Computed values

formula, space group, system, experimental value, theory, result
hexagonal HfZrN2 (11-20), #187, slab thickness = 4.7 Å, -, PBEsol, specific surface energy 2.8 J/m^2
pre-perovskite PbTiO3, -, "vanadium incorporated on the titanium sublattice, 25% V substitution", -, PBE, computed largest energy gap near the Fermi level 1.624 eV; computed gap between the highest occupied and lowest unoccupied levels 0.194 eV
rhombohedral K4ZnPAs, #160, -, -, HSE06@PBE, computed Eg^dir 1.616 eV
monoclinic BiSb3Se2Te4, #6, -, -, SevenNet-l3i5+D3(BJ) (machine-learned potential), bulk modulus K 43 GPa
cubic LiPtIn2, #225, "neutral lithium on the indium site, 32-atom simulation cell", -, PBE, density of states within about 0.4 eV of the Fermi energy 0.268 states/eV per atom
hexagonal HCdOCl, #186, "phosphorus incorporated on the oxygen sublattice, 1 out of 8", -, r²SCAN, total spin moment per cell 1 Bohr magnetons
rhombohedral ScAl5N6, #146, "neutral vacant aluminum site (site 2 of 3), 24-atom cell, μi = μi(pure element)", -, PBE, E_f 8.7 eV
α-alane (AlH3), -, "(11-20) facet, slab thickness = 8.8 Å", "bulk AlH3 (R-3c): optical gap 3.72 eV (powder, UV-vis diffuse reflectance absorption edge)", r²SCAN, computed Eg^dir 3.201 eV